[PBE+U] Mn3HgOF6 (space group No. 186): maximum atom-resolved spin moment = 4.670 Bohr magnetons
[PBEsol] CuMn4O8 (space group R-3m), on the lattice of LiMn4O8: maximum atom-resolved spin moment = 2.737 Bohr magnetons
[HSE06] LaBi2FeO6 (space group No. 146): maximum atom-resolved spin moment = 4.190 Bohr magnetons
[PBEsol] CoF2 (cobalt fluoride) (space group No. 136), at the lattice parameters of MnF2: maximum atom-resolved spin moment = 2.595 Bohr magnetons; vs experiment: unstrained CoF2 (P42/mnm): ordered moment 2.57 μB (for Co, at a low temperature)